Cu2ZnSnSe4 (I-42m) was studied in r2SCAN+rVV10, where its mean atomic volume equals 22.8 Å^3/atom. Experimentally, it has a volume of 22.93 Å³/atom (diffraction). Within revTPSS, Br6TeTl2 (P4/mnc) is found to have a mean atomic volume of 33.9 Å^3/atom. As measured, it has a volume of 33.10 Å³/atom (diffraction). Within B3LYP, trigonal Te (P3_121) (remark: it relaxed far from the starting structure) is found to have an a of 5.454 Å and a lattice parameter c of 5.743 Å. In the lab, it shows a = 4.45, c = 5.95 Å (hexagonal, helical chains, 295 K). Within HSEsol, CdCsGdSe3 (Cmcm) is found to have a local spin moment on Gd of 7.01 μB. Within vdW-DF-cx, Al2BeO4 (Pnma) is found to have a mean atomic volume of 8.2 Å^3/atom. When Al2BeO4 (Pnma) is measured, the volume is 8.16 Å³/atom (diffraction). Within DFT (r2SCAN), α-quartz-type AsGaO4 (P3_121) is found to have a single-crystal elastic constant C33 of 97.6 GPa, a single-crystal elastic constant C44 of 29.5 GPa and a single-crystal elastic constant C66 of 16.8 GPa. As measured, it has a C33 of 103.5 GPa (single crystal, Brillouin spectroscopy), a C44 of 30.7 GPa (single crystal, Brillouin spectroscopy) and a C66 of 19.2 GPa (experiment quoted from Cambon et al.). Within rVV10, chalcopyrite As2CdSn is found to have an a of 6.245 Å and a lattice parameter c of 12.255 Å. Measurements on it find a = 6.099, c = 11.926 Å (chalcopyrite, powder XRD). Within r2SCANh, ClFeO (Pmmn) is found to have a single-crystal elastic constant C33 of 15.4 GPa, a single-crystal elastic constant C44 of 5.9 GPa and a single-crystal elastic constant C66 of 58.4 GPa. Within BLYP, chalcopyrite As2SiZn is found to have an electronic dielectric constant of 14.4. As measured, As2SiZn (I-42d) has an electronic permittivity of 10.475 (along c). skutterudite CoAs3 (Im-3) was studied in DFT (r2SCAN), where its isotropic shear modulus equals 96.9 GPa, its orientation-averaged Poisson's ratio equals 0.195, its single-crystal elastic constant C11 equals 273 GPa, its single-crystal elastic constant C12 equals 53.0 GPa, its single-crystal elastic constant C13 equals 53.0 GPa and its single-crystal elastic constant C33 equals 273 GPa. alpha-Bi2O3 (P21/c) was studied in DFT (LDA), where its sound velocity, longitudinal equals 3.56 km/s, its transverse sound speed c_T equals 1.89 km/s and its Debye temp. equals 247 K. In experiments on Bi2O3 (P21/c), the Debye temperature is 316 K (α). Within vdW-DF3-opt2, Yb2Ti2O7 (Fd-3m) is found to have a bulk modulus B_0 of 184 GPa. In experiments on Yb2Ti2O7 (Fd-3m), the bulk modulus is 219 GPa (high-pressure X-ray diffraction).